Benchmark for rock-salt HoBi

### Volume
| source | value | notes |
|---|---|---|
| experiment | 30.20 Å³/atom | diffraction |
| SevenNet-0 (machine-learned potential) | 31.53 Å³/atom | calculated |
| PET-OMat-S (machine-learned potential) | 31.4 Å³/atom | calculated |
| rev-vdW-DF2+U | 31.85 Å³/atom | calculated |
| PBEsol | 30.96 Å³/atom | calculated |
| r²SCAN | 30.88 Å³/atom | calculated |
| PBE+U | 32.72 Å³/atom | calculated |
| r²SCAN+rVV10 | 30.48 Å³/atom | calculated |
| PBE | 31.29 Å³/atom | calculated |

### Lattice constant a
| source | value | notes |
|---|---|---|
| experiment | 6.225 Å | powder X-ray diffraction at room temperature |
| experiment | 6.228 Å | NaCl type |
| experiment | 6.229 Å | rock salt |
| experiment | 6.21 Å | single crystal, 6 K, low-temperature single-crystal X-ray diffraction |
| PBEsol | 6.28 Å | calculated |

### Thermal expansion at 300 K
| source | value | notes |
|---|---|---|
| experiment | 10.5 10⁻⁶/K | 300 K |
| PBEsol | 11.7 10⁻⁶/K | calculated |
| PBEsol, quasi-harmonic to first order | 11.1 10⁻⁶/K | calculated |